Calculated properties

HfZr$_3$N in Pm$\bar{3}$m by AM05 -> density of electronic states g(E) within roughly 0.2 eV on either side of the Fermi level 0.862 states/eV per atom
InGa5PSb5 in Pmm2 by DFT-HSE06 -> electron effective mass 0.04 m_e
AgTl$_2$GaF$_6$ in P$\bar{3}$m1 by PET-MAD-S 1.6 (machine-learned potential) -> heat of formation -2.20 eV per atom
half-Heusler MgAuSn by DFT-HSE06 -> density of electronic states g(E) within roughly 0.2 eV on either side of the Fermi level 0.302 states/eV per atom, mean magnitude of the group velocity on the Fermi surface 11.61 10⁵ m/s
Ta$_4$CN$_3$ in Pmm2 by mBEEF -> density of electronic states g(E) within roughly 0.2 eV on either side of the Fermi level 0.385 states/eV per atom
NaAlS$_2$ in P$\bar{3}$m1 by WC (remark: without LO-TO splitting) -> highest-frequency Γ mode without LO–TO splitting 455 1/cm
BiNbO$_4$ (bismuth niobate) in P2/c by DFT-PBEsol -> cell volume per atom 13.1 Å³/atom; vs experimental value: BiNbO4 (P-1): volume = 13.55 Å³/atom (diffraction)
Hf$_4$W in I4/m by PET-OMat-S (machine-learned potential) -> min. optical phonon freq. at Γ (imag. as negative) 47.41 1/cm
BeZn$_2$S$_3$ in Imm2 by HSE06+BSE -> refractive index at 589 nm including excitonic effects 2.586
Ag2CuAl in P2/m by DFT-PBEsol -> density of electronic states g(E) within roughly 0.2 eV on either side of the Fermi level 0.299 states/eV per atom, mean magnitude of the group velocity on the Fermi surface 9.344 10⁵ m/s, VRH shear modulus G 38.46 GPa, Hill Young's modulus E$_H$ 104.8 GPa, Drude plasma energy ħω_p averaged over directions 7.674 eV, (ρλ)_avg over directions 9.283 10⁻¹⁶ Ω m²
Ga$_3$AlN$_2$As$_2$ in Cmm2 by revTPSS -> density of electronic states g(E) within roughly 0.2 eV on either side of the Fermi level 0.161 states/eV per atom
Ta$_5$W$_2$ in R$\bar{3}$m by DFT-r2SCAN -> cell volume per atom 17.3 Å³/atom
Au$_2$BrI in P$\bar{4}$2$_1$m, at a pressure of 0.5 GPa by DSH -> calculated smallest direct gap 2.978 eV
Cu$_3$CdZn$_2$O$_6$ in P3m1 by DFT-r2SCAN -> density of electronic states g(E) within roughly 0.4 eV on either side of the Fermi level 0.453 states/eV per atom, electron spin polarization in an energy window around E$_F$ -69.32 %, largest on-site spin moment 0.649 μB
Ni$_5$PtCu$_4$Ga$_2$ in C2/m by DFT-PBEsol -> density of electronic states g(E) within roughly 0.4 eV on either side of the Fermi level 0.708 states/eV per atom, VRH shear modulus G 66.19 GPa, Hill Young's modulus E$_H$ 178.6 GPa, maximum zone-centre phonon frequency ω$_{max}$ of the modelled cell 281.1 1/cm, energy relative to the composition-weighted average of Ni$_3$Cu$_2$Ga and Pt$_3$Cu$_2$Ga in their Cmmm forms 20.74 meV/atom, isotropic Poisson ratio (VRH) 0.349
Ba$_2$CaSbBr$_2$Cl in P4/mmm by DFT-r2SCAN (remark: without LO-TO splitting) -> highest-frequency Γ mode without LO–TO splitting 152 1/cm
Ti2CO in P-3m1, on the lattice of Ti2CN by SCAN+rVV10 -> density of electronic states g(E) within roughly 0.4 eV on either side of the Fermi level 0.469 states/eV per atom
LiRh$_2$NiC in P4/mmm by DFT (LDA) -> density of electronic states g(E) within roughly 0.2 eV on either side of the Fermi level 0.804 states/eV per atom
MgIn$_2$Se$_4$ (magnesium indium selenide) in Fd$\bar{3}$m by DFT-PBEsol (remark: doubtful) -> average high-frequency dielectric constant 8.040, directionally averaged long-wavelength refractive index 2.836
InGaS2 in Pmn21, -1.6% uniaxial strain along [010] by r2SCAN0 -> calculated band-gap energy 3.76 eV
CaO (calcium oxide) in P6$_3$/mmc by vdW-DF2 (remark: without LO-TO splitting) -> highest-frequency Γ mode without LO–TO splitting 373 1/cm; vs experimental value: CaO (Fm-3m): highest zone-centre phonon = 311 cm⁻¹
MgZr2C in R-3m, on the lattice of MgTi2C by DFT-PBEsol -> phonon-limited in-plane resistivity ρ$_{ab}$ at room temperature 12.14 micro-ohm cm, phonon resistivity ρ$_{ph}$ parallel to c at room temperature 28.54 micro-ohm cm, EPC constant λ 0.143, conduction-electron mean free path at room temperature 15.76 nm
δ-AuSn, +3% uniaxial deformation along [1$\bar{1}$00] by DFT-r2SCAN (remark: doubtful: the k-mesh, or the interpolation on it, may be too coarse; without LO-TO splitting) -> highest-frequency Γ mode without LO–TO splitting 158 1/cm
CsBeBr$_3$ in Cmc2$_1$ by EV93 -> electron effective mass 0.40 m_e
Ti2AuB2 in Cmmm by DFT (LDA) -> density of electronic states g(E) within roughly 0.2 eV on either side of the Fermi level 0.400 states/eV per atom
NaHgPS4 in I-4 by DFT-r2SCAN -> harmonic average of the effective mass of holes over crystal directions 1.581 m_e
beta-vanadium pentoxide in P2$_1$/m, -1.2% uniaxial deformation along [100] by HSEsol -> calculated band-gap energy 2.84 eV; vs experimental value: unstrained V2O5 (orthorhombic alpha-V2O5, Pmmn): optical gap = 2.47 eV (powder, UV-Vis absorption)
CaCo$_2$SiSb in I4mm, (001) in-plane biaxial strain of +2.4% by PBEsol+DMFT -> calculated band-gap energy 0.00 eV
Sn$_2$AsS in R$\bar{3}$m, -2.4% uniaxial deformation along [11$\bar{2}$0] by DFT-PBEsol -> min. optical phonon freq. at Γ (imag. as negative) 52.74 1/cm
PdNiIn in P4/nmm by r2SCAN-L -> density of electronic states g(E) within roughly 0.2 eV on either side of the Fermi level 0.588 states/eV per atom
GaMoO$_4$F in P4/nmm by DFT-PBEsol -> Θ$_D$ (elastic) 455.0 K
fct iron platinum, +3% uniaxial deformation along [100] by PET-OMat-S (machine-learned potential) -> min. optical phonon freq. at Γ (imag. as negative) 155.5 1/cm